DFT results

Compound & Symmetry & Case & Theory & Remark & Result & expt. \\
\hline
HfTiSe4 & P2/m & +2% biaxial strain in the (100) plane, other dimensions held & rVV10 & - & calculated band gap 0.00 eV & - \\
Sc2S2Se & No. 71 & - & mTASK & - & mean electron mass 0.59 electron masses & - \\
InZr4O2S & No. 187 & - & SevenNet-0 (machine-learned potential) & - & lowest optical phonon at the zone centre (negative if imaginary) 49.52 cm⁻¹ & - \\
CaLi4P2 & R-3m & - & hybrid DFT (HSE06) & - & calculated band gap 1.73 eV & - \\
AlSH & No. 1 & - & HSE06+D3(BJ) & - & volume 18.4 Å³ per atom & - \\
La2C2N4ClF & No. 6 & - & hybrid DFT (HSE06) & - & volume 15.3 Å³ per atom & - \\
CoCdOS & No. 129 & - & PBEsol+SOC & - & density of states within about 0.2 eV of the Fermi level 0.634 states/eV per atom; largest spin moment on one atom 0.714 μB; largest orbital moment on one atom, in size 0.027 μB & - \\
Cs2PtF4Cl2 & I4/mmm & - & DD-RSH-CAM & - & calculated smallest direct gap 6.076 eV & - \\
ScNiCoIn & F-43m & - & PET-OMat-S (machine-learned potential) & - & shear modulus (Hill average) 55.09 GPa; Young's modulus (Hill average) 142.5 GPa; elastic constant C11 159.1 GPa; elastic constant C12 92.44 GPa; elastic constant C44 77.15 GPa; Poisson's ratio (Hill average) 0.293 & - \\
AlIn2P2As & No. 119 & pressure: 2 GPa & DFT-PBEsol & without LO-TO splitting & top optical phonon 413 cm⁻¹ & - \\
W2PtCoP4 & No. 164 & in the CoNiW2P4 lattice & rev-vdW-DF2 & - & density of states within about 0.2 eV of the Fermi level 0.294 states/eV per atom & - \\
Mn3Fe2 & P4/mmm & - & DFT-PBEsol & - & lowest optical phonon at the zone centre (negative if imaginary) 102.4 cm⁻¹ & - \\
SrPtGa2Si & I4mm & - & DFT-PBEsol & - & volume 19.4 Å³ per atom & - \\
chalcopyrite SnZnN2 & No. 122 & +1% (001) biaxial strain & r2SCAN+D3(BJ) & - & calculated smallest direct gap 0.363 eV & - \\
NiZr2Ge & No. 11 & - & DFT (r2SCAN) & - & lattice constant a 5.406 Å; lattice constant b 3.738 Å; lattice constant c 7.587 Å; density 7.270 g/cm³; mean distance to the nearest neighbour 2.563 Å; β of the conventional cell 110.8 ° & - \\
Bi2Ru3Ti2 & No. 160 & - & DFT (r2SCAN) & - & hole mass (harmonic mean over directions) 0.487 m_e & - \\
Al2LaSrSi2 & No. 164 & - & DFT (r2SCAN) & - & resistivity at 300 K 57.7 μΩ cm & - \\
InSc2LaN4 & No. 123 & - & DFT (r2SCAN) & - & density of states within about 0.2 eV of the Fermi level 0.105 states/eV per atom & - \\
Al2CuPtTi2 & No. 187 & - & hybrid DFT (HSE06) & - & energy of formation -0.66 eV per atom & - \\
In2Ge2Te7 & No. 227 & - & DFT (r2SCAN) & - & energy of formation 0.15 eV per atom & - \\
PbCa2SrTeSe3 & No. 6 & - & optB88-vdW & - & calculated smallest direct gap 2.249 eV & - \\
MgGeO3 ilmenite & - & - & PET-OMat-S (machine-learned potential) & - & volume 10.1 Å³ per atom & volume = 9.67 Å³/atom (diffraction) \\
chalcopyrite BeSiN2 & I-42d & - & DFT-PBEsol & without LO-TO splitting & top optical phonon 881 cm⁻¹ & - \\
Cu3K2RbAsP & No. 160 & - & DFT (r2SCAN) & - & mean electronic relative permittivity 6.765; long-wavelength refractive index (mean over directions) 2.601 & - \\